Simulation summary

## Zn$_{2}$PbO$_{4}$ [#227]
SevenNet-0 (machine-learned potential) results
remark: without LO-TO splitting
top zone-centre optical mode: 555 cm-1

## CdZn$_{2}$In$_{2}$O$_{6}$ [#160], at 2.5 GPa
DFT-PBEsol results
remark: without LO-TO splitting
top zone-centre optical mode: 680 cm-1

## Ta$_{2}$Si$_{3}$C$_{5}$ [#156], -2.25% uniaxial strain along [0001], other dimensions held
DFT-PBEsol results
remark: without LO-TO splitting
top zone-centre optical mode: 835 cm-1

## Al$_{3}$AsSb$_{2}$ [#156]
DFT-r2SCAN results
remark: without LO-TO splitting
top zone-centre optical mode: 361 cm-1

## RbCl2 [I4/mmm]
PBEsol+D4 results
remark: without LO-TO splitting
top zone-centre optical mode: 357 cm-1

## BaMn$_{2}$Bi$_{2}$ [#139], at 0.5 GPa
MACE-MPA-0 (machine-learned potential) results
remark: without LO-TO splitting
top zone-centre optical mode: 157 cm-1

## Rb$_{2}$PbCl$_{6}$ (rubidium hexachloroplumbate) [#225]
DFT-r2SCAN results
remark: without LO-TO splitting
top zone-centre optical mode: 278 cm-1

## ScHBrI [#186]
rVV10 results
remark: without LO-TO splitting
top zone-centre optical mode: 896 cm-1

## TiTaW$_{6}$ [#38]
EAM (force field) results
remark: without LO-TO splitting
top zone-centre optical mode: 287 cm-1

## MoTlOCl4 [C2], +1.5% biaxial strain in the (100) plane, other dimensions held
r2SCAN+rVV10 results
remark: without LO-TO splitting
top zone-centre optical mode: 902 cm-1

## AgIr$_{7}$ [#123], -1.5% biaxial strain in the (110) plane
GFN1-xTB (tight binding) results
remark: without LO-TO splitting
top zone-centre optical mode: 176 cm-1

## CsAuF$_{6}$ (cesium hexafluoroaurate) [#166], +1% biaxial strain in the (0001) plane
DFT-PBEsol results
remark: without LO-TO splitting
top zone-centre optical mode: 614 cm-1
experiment: unstrained CsAuF6 (R-3): highest zone-centre phonon = 640 cm⁻¹ (powder, infrared absorption)